crystal  space group  system  theory  remark  result  lab value
HfV$_2$B$_6$  P-31m  Al$_{\mathrm{B}}$ center, 1 in 18  r²SCAN  -  near-Fermi-level density of states (DOS, window half-width ≈ 0.4 eV) 0.393 states/eV per atom  -
Hf$_2$GeSb  R3m  neutral N$_{\mathrm{i}}$ center, 28-atom cell  r²SCAN  -  near-Fermi-level density of states (DOS, window half-width ≈ 0.4 eV) 0.418 states/eV per atom  -
beta-MgMoO4  C2/m  Cr substituting for Mg (site 1 of 2), 1 in 4  r2SCAN+rVV10  -  calculated largest gap near E$_F$ 1.527 eV; calculated HOMO-LUMO gap 0.037 eV  MgMoO4 (C2/m): optical gap 4.97 eV (the energy at which the edge's Urbach tails converge, from 100 to 500 K, by optical absorption, on a single crystal)
Ba2LiOsO6  Fm-3m  neutral Ba vacancy, 40-atom cell  r²SCAN  -  near-Fermi-level density of states (DOS, window half-width ≈ 0.4 eV) 0.431 states/eV per atom  -
Li$_2$CaAg$_2$As$_2$(10-11) surface  R-3m  11.2 Å film  HSE  -  electron affinity (EA) 3.09 eV  -
RhZnSn  F-43m  (110) surface, 4.3 Å film  HISS  -  calculated band gap E$_g$ 0.00 eV  -
Pd5SnSi  P4/mmm  Al substituting for Si, 1 in 4  HSE12s  -  near-Fermi-level density of states (DOS, window half-width ≈ 0.4 eV) 0.182 states/eV per atom  -
chalcopyrite AgGaS$_2$  I-42d  -  HSE  -  calculated largest gap near E$_F$ 2.275 eV; calculated HOMO-LUMO gap 2.275 eV  band gap 2.7 eV (77 K, photoluminescence excitation)
K3TiTa2O9  P-3m1  neutral O interstitial, 30-atom cell  r²SCAN  -  near-Fermi-level density of states (DOS, window half-width ≈ 0.4 eV) 0.230 states/eV per atom  -
Hf4Ta2NbC7  C2/m  -  SCAN  doubtful: it includes the strain energy of another functional's geometry  enthalpy of mixing ΔH$_{mix}$ from the C2/m end members Hf$_4$Nb$_3$C$_7$ and Hf$_4$Ta$_3$C$_7$ -0.904 meV per atom  -
rhombohedral perovskite LaGaO$_3$  -  H$_{\mathrm{O}}$ center, 1 in 18  HSE  doubtful: the k-mesh, or the interpolation on it, may be too coarse  calculated largest gap near E$_F$ 4.330 eV  undoped LaGaO3 (Pnma): band gap 4.4 eV
L12 Fe$_3$Ge  -  Co$_{\mathrm{Ge}}$ center, 1 in 8  GGA-PBEsol  -  near-Fermi-level density of states (DOS, window half-width ≈ 0.4 eV) 0.855 states/eV per atom; spin polarisation near the Fermi level -35.00 %; highest spin magnetic moment among all atomic sites 2.248 μ_B  -
V$_3$Fe$_3$Al$_2$  R3m  neutral Vac$_{\mathrm{Fe}}$ center (site 3 of 3), 32-atom cell  r²SCAN  doubtful  near-Fermi-level density of states (DOS, window half-width ≈ 0.4 eV) 0.477 states/eV per atom; spin polarisation near the Fermi level -26.59 %; total magnetization of the cell 13.81 μ_B; highest spin magnetic moment among all atomic sites 1.862 μ_B  -
Cu$_3$AgP$_4$Se$_4$  Pm  -  r²SCAN  -  ρ$_{calc}$ 5.069 g/cm^3; nearest-neighbor distance averaged over all atoms 2.247 Å; lattice parameter a 5.556 Å; unit cell dimension b 3.707 Å; lattice parameter c 11.74 Å; lattice angle β of the conventional cell 90.80 °  -
Fe$_3$Ni(010) surface  Immm  9.8 Å film  mBEEF  -  work function 4.70 eV  -
AuAg$_2$Sn  I-4m2  In$_{\mathrm{Ag}}$ center (site 1 of 2), 1 in 16  SG4  doubtful: it includes the strain energy of another functional's geometry  energy of substitution 0.58 eV  -
HfZr$_2$NbS$_8$  C2/m  ultrathin sheet, 2 layers  r2SCAN+D3(BJ)  -  cleavage energy E$_{cl}$ 0.39 J/m²  -
InGa$_5$AlSb$_7$  Cm  neutral Al$_{\mathrm{i}}$ center, 42-atom cell  HSE  -  calculated largest gap near E$_F$ 0.694 eV; calculated HOMO-LUMO gap 0.000 eV  -
Ga$_3$AlSb$_3$As  Amm2  -  r²SCAN  -  E$_f$ -0.26 eV per atom  -
AlB3As4  R3m  (11-20) surface, 7.0 Å film  SG4  -  electron affinity (EA) 4.52 eV  -
NaBa$_3$Ta$_2$O$_9$  P-3m1  neutral V$_{\mathrm{Ta}}$ center, 45-atom cell  HSE  -  near-Fermi-level density of states (DOS, window half-width ≈ 0.4 eV) 0.482 states/eV per atom  -
Cs2NbBr2I4  I4/mmm  -  r2SCAN+SOC  -  near-Fermi-level density of states (DOS, window half-width ≈ 0.4 eV) 0.740 states/eV per atom  -
Sc$_3$Ru$_2$Cu(110) surface  P4/mmm  6.8 Å film  r2SCAN-L  doubtful  near-Fermi-level density of states (DOS, window half-width ≈ 0.2 eV) 0.889 states/eV per atom  -
Mo$_2$SeS$_3$  Pm  ultrathin sheet, 3 layers  r2SCAN+D3(BJ)  -  cleavage energy E$_{cl}$ 0.47 J/m²  -